At the HSE level, IrAl [Pm] (on the lattice of AgAl) (remark: doubtful: the average over energy may be far from the value at the Fermi level itself, and can even change the other way) shows a N(E) within ~0.2 eV of EF of 0.218 states/eV per atom.

At the r²SCAN level, the Zr-In compound ZrIn3 [#139] (biaxially strained by +2.4% in the (001) plane) shows a lowest zone-centre optic mode frequency (negative when imaginary) of 74.43 cm^-1.

According to BEEF-vdW, Li2ThBr6 [P-31m] (remark: without LO-TO splitting) has a highest Γ-point phonon frequency of 184 cm^-1.

At the PET-MAD-S 1.6 (machine-learned potential) level, the Au-Cd compound Au5Cd [#189] shows a lowest zone-centre optic mode frequency (negative when imaginary) of 45.70 cm^-1.

At the GGA-PBEsol level, Mg3ZnO4 [Pmm2] shows a lowest zone-centre optic mode frequency (negative when imaginary) of 90.80 cm^-1, a mean phonon thermal conductivity κph at a temperature of 300 K of 25.03 W/m·K and a κl,avg (300 K, no isotope scattering) of 25.86 W/m·K.

According to GGA-PBEsol, Zn2Cd2SSe2Te [#1] has a V/N of 25.5 Å^3/atom.

At the r²SCAN level, the Ba-Mg-Ag-Ga compound BaMg2AgGa [#107] (in the unit cell of BaMg2InGa) shows a c-axis resistivity scaling figure of merit (ρ0λ) of 20.11 10⁻¹⁶ Ω m².

At the revPBE0 level, trigonal lithium metaniobate shows a V/N of 10.7 Å^3/atom. Experimentally, it has a volume of 10.62 Å³/atom (diffraction).

At the PET-OMat-S (machine-learned potential) level, the Li-Mo-Os-Al compound LiMoOsAl [#216] shows a lowest zone-centre optic mode frequency (negative when imaginary) of 178.7 cm^-1.

At the PBEsol+DMFT level, the Zr-Nb-Sn compound ZrNbSn [#139] (biaxially strained by +1% in the (110) plane) shows a maximum long-time d-shell magnetic moment in the paramagnetic phase of 0.108 Bohr magnetons, a largest instantaneous d-electron local moment of 1.731 Bohr magnetons and a mass enhancement m*/m of 1.063.

According to SevenNet-0 (machine-learned potential), the Cr-Pb compound CrPb2 [#139] (remark: not the ground state) has a formation energy per atom of 0.36 eV atom⁻¹.

According to HSE12s, BaMgAg2V2O8 [#147] has a C13 of 56.84 GPa, a C33 of 120.9 GPa, a C44 of 35.38 GPa, a Poisson's ratio νH in the Hill approximation of 0.318, a polycrystalline longitudinal sound velocity of 5.102 km s⁻¹ and a transverse elastic wave velocity in the polycrystal of 2.637 km s⁻¹.

At the OFR2 level, the La-Ag-Al compound LaAg2Al2 [#139] shows a V/N of 21.0 Å^3/atom.

According to Stillinger-Weber (force field), Cd4Hg2S4TeSe [#1] has a bulk modulus B0 of 58 GPa.

At the r²SCAN level, the Mo-Cr-Mn compound Mo2CrMn3 [#166] (biaxially strained by +0.5% in the (0001) plane) shows a calculated bandgap of 0.00 eV.

According to GGA-PBEsol, mercury lead tin telluride (HgPb3Sn2Te6) [#12] has a N(E) within ~0.4 eV of EF of 0.276 states/eV per atom.